First-principles data

- GaAl4P5 (R3m): PET-OMat-S+D3(BJ) (machine-learned potential) Hill-averaged shear modulus GH 48.27 GPa, Hill-averaged Young's modulus 122.2 GPa, single-crystal elastic constant C11 160.5 GPa, single-crystal elastic constant C12 55.21 GPa, single-crystal elastic constant C13 44.62 GPa, single-crystal elastic constant C33 170.4 GPa
- BaSrTiSnO6 (F-43m): PBEsol Hill-averaged shear modulus GH 101.5 GPa, Hill-averaged Young's modulus 253.3 GPa, single-crystal elastic constant C11 304.8 GPa, single-crystal elastic constant C12 98.30 GPa, single-crystal elastic constant C44 100.4 GPa
- TiO2 (P4_2/mnm), on the lattice of SnO2: PBE (remark: doubtful) Hill-averaged shear modulus GH 65.81 GPa, Hill-averaged Young's modulus 152.8 GPa, single-crystal elastic constant C11 118.2 GPa, single-crystal elastic constant C12 9.64 GPa, single-crystal elastic constant C13 77.42 GPa, single-crystal elastic constant C33 222.5 GPa; vs measured: unstrained TiO2 (tetragonal): shear modulus = 113 GPa (polycrystal, 293 K), Young's modulus = 283 GPa
- V2WTiO8 (Pm): SevenNet-l3i5 (machine-learned potential) Hill-averaged shear modulus GH 61.98 GPa, Hill-averaged Young's modulus 167.5 GPa, Poisson's ratio (Voigt–Reuss–Hill average) 0.351, longitudinal wave velocity of the polycrystalline aggregate 6.842 km s⁻¹, shear sound speed (polycrystalline) 3.274 km s⁻¹, Debye characteristic temperature from elastic data 492.2 K
- MnFe2PtNi12 (R-3m): PET-OMat-S (machine-learned potential) Hill-averaged shear modulus GH 90.98 GPa, Hill-averaged Young's modulus 234.1 GPa, single-crystal elastic constant C11 332.8 GPa, single-crystal elastic constant C12 122.2 GPa, single-crystal elastic constant C13 96.79 GPa, single-crystal elastic constant C33 347.6 GPa
- cubic K2ReBr6: PET-OMat-S (machine-learned potential) (remark: not the ground state) Hill-averaged shear modulus GH 4.65 GPa, Hill-averaged Young's modulus 12.27 GPa, single-crystal elastic constant C11 15.92 GPa, single-crystal elastic constant C12 9.06 GPa, single-crystal elastic constant C44 5.70 GPa, Poisson's ratio (Voigt–Reuss–Hill average) 0.320
- Ru2Ni2SiGe (P3m1): PET-OMat-S (machine-learned potential) Hill-averaged shear modulus GH 57.74 GPa, Hill-averaged Young's modulus 159.0 GPa, single-crystal elastic constant C11 337.1 GPa, single-crystal elastic constant C12 191.8 GPa, single-crystal elastic constant C13 142.1 GPa, single-crystal elastic constant C33 318.8 GPa
- TiSiC2 (P6_3mc): PET-OMAD-S (machine-learned potential) Hill-averaged shear modulus GH 77.42 GPa, Hill-averaged Young's modulus 203.3 GPa, single-crystal elastic constant C11 320.0 GPa, single-crystal elastic constant C12 104.3 GPa, single-crystal elastic constant C13 122.7 GPa, single-crystal elastic constant C33 292.1 GPa
- ordered Cd0.5Hg0.5Cu2SiSe4 (Pm): PET-OMat-S+D3(BJ) (machine-learned potential) Hill-averaged shear modulus GH 22.15 GPa, Hill-averaged Young's modulus 59.87 GPa
- zincblende Sn0.5Ge0.5: PBE Hill-averaged shear modulus GH 29.47 GPa, Hill-averaged Young's modulus 72.94 GPa, single-crystal elastic constant C11 74.62 GPa, single-crystal elastic constant C12 32.15 GPa, single-crystal elastic constant C44 36.71 GPa
- AlSb: CHGNet 0.3.0+D3(BJ) (machine-learned potential) Hill-averaged shear modulus GH 1.69 GPa, Hill-averaged Young's modulus 5.01 GPa, single-crystal elastic constant C11 54.65 GPa, single-crystal elastic constant C12 54.01 GPa, single-crystal elastic constant C44 4.20 GPa, Poisson's ratio (Voigt–Reuss–Hill average) 0.485; vs measured: shear modulus = 31.1 GPa (zincblende, isotropic polycrystal average), Young's modulus = 83 GPa (polycrystal, 298 K), C11 = 89.39 GPa (sphalerite, 300 K, ultrasonic wave propagation), C12 = 44.27 GPa (single crystal, 300 K), C44 = 41.55 GPa (sphalerite, 300 K, ultrasonic wave propagation), Poisson's ratio = 0.33 (zincblende)
- ordered Ge0.25Si0.75O2 (P2/m): PET-MAD-S 1.6+D3(BJ) (machine-learned potential) Hill-averaged shear modulus GH 200.4 GPa, Hill-averaged Young's modulus 486.5 GPa, Poisson's ratio (Voigt–Reuss–Hill average) 0.214, longitudinal wave velocity of the polycrystalline aggregate 10.64 km s⁻¹, shear sound speed (polycrystalline) 6.417 km s⁻¹, Debye characteristic temperature from elastic data 1052 K
- ZnTiCTe (R3m): SevenNet-l3i5 (machine-learned potential) Hill-averaged shear modulus GH 15.34 GPa, Hill-averaged Young's modulus 39.77 GPa, single-crystal elastic constant C11 63.03 GPa, single-crystal elastic constant C12 22.95 GPa, single-crystal elastic constant C13 18.58 GPa, single-crystal elastic constant C33 49.33 GPa
- anti-Ruddlesden-Popper Ca4Sb2O (I4/mmm): PET-OMAD-S (machine-learned potential) Hill-averaged shear modulus GH 33.92 GPa, Hill-averaged Young's modulus 83.28 GPa, single-crystal elastic constant C11 102.0 GPa, single-crystal elastic constant C12 29.51 GPa, single-crystal elastic constant C13 25.61 GPa, single-crystal elastic constant C33 94.01 GPa
- K2LaAlTe4 (C2/m): MACE-MPA-0+D3(BJ) (machine-learned potential) Hill-averaged shear modulus GH 16.64 GPa, Hill-averaged Young's modulus 42.28 GPa, Poisson's ratio (Voigt–Reuss–Hill average) 0.270, longitudinal wave velocity of the polycrystalline aggregate 3.360 km s⁻¹, shear sound speed (polycrystalline) 1.885 km s⁻¹, Debye characteristic temperature from elastic data 193.9 K
- InN: PET-OMat-S (machine-learned potential) Hill-averaged shear modulus GH 55.64 GPa, Hill-averaged Young's modulus 144.4 GPa, single-crystal elastic constant C11 198.5 GPa, single-crystal elastic constant C12 84.21 GPa, single-crystal elastic constant C13 76.80 GPa, single-crystal elastic constant C33 198.6 GPa; vs measured: C12 = 104 GPa (wurtzite, 300 K); InN (P63mc): C11 = 225 GPa (film, grazing-incidence inelastic x-ray scattering), C13 = 108 GPa (film, grazing-incidence inelastic x-ray scattering), C33 = 265 GPa (film, grazing-incidence inelastic x-ray scattering)
- BaSr2Zr3O9 (P-3m1): rigid-ion Morse (force field) Hill-averaged shear modulus GH 101.4 GPa, Hill-averaged Young's modulus 256.4 GPa, single-crystal elastic constant C11 309.4 GPa, single-crystal elastic constant C12 103.7 GPa, single-crystal elastic constant C13 130.5 GPa, single-crystal elastic constant C33 280.8 GPa
- ZrWGe (Ima2): PET-OMAD-S (machine-learned potential) Hill-averaged shear modulus GH 85.76 GPa, Hill-averaged Young's modulus 221.6 GPa
- AuAg2Sb (P-6m2): MACE-MPA-0 (machine-learned potential) Hill-averaged shear modulus GH 9.77 GPa, Hill-averaged Young's modulus 28.01 GPa, single-crystal elastic constant C11 75.38 GPa, single-crystal elastic constant C12 63.16 GPa, single-crystal elastic constant C13 63.93 GPa, single-crystal elastic constant C33 112.6 GPa
- BaAuInAs2 (P3m1): PBEsol (remark: doubtful) Hill-averaged shear modulus GH 17.02 GPa, Hill-averaged Young's modulus 46.09 GPa, single-crystal elastic constant C11 113.7 GPa, single-crystal elastic constant C12 45.79 GPa, single-crystal elastic constant C13 26.51 GPa, single-crystal elastic constant C33 69.83 GPa
- Na2Al2SiPb (P4mm): PET-OMat-S (machine-learned potential) Hill-averaged shear modulus GH 13.25 GPa, Hill-averaged Young's modulus 34.75 GPa, single-crystal elastic constant C11 48.82 GPa, single-crystal elastic constant C12 30.88 GPa, single-crystal elastic constant C13 18.95 GPa, single-crystal elastic constant C33 44.15 GPa
- Ca2TiNiO6 (P4/mmm): PET-OMat-S (machine-learned potential) Hill-averaged shear modulus GH 86.36 GPa, Hill-averaged Young's modulus 214.3 GPa, single-crystal elastic constant C11 254.1 GPa, single-crystal elastic constant C12 91.46 GPa, single-crystal elastic constant C13 72.35 GPa, single-crystal elastic constant C33 261.1 GPa
- ordered Mg0.75Zn0.25O (Cmmm): r²SCAN+rVV10 Hill-averaged shear modulus GH 117.0 GPa, Hill-averaged Young's modulus 287.4 GPa, relative total energy (R-3m phase taken as zero) -1.74 meV/atom
- YGa2AlN4 (P2/m): LDA Hill-averaged shear modulus GH 110.0 GPa, Hill-averaged Young's modulus 277.2 GPa, Poisson's ratio (Voigt–Reuss–Hill average) 0.261, longitudinal wave velocity of the polycrystalline aggregate 7.348 km s⁻¹, shear sound speed (polycrystalline) 4.181 km s⁻¹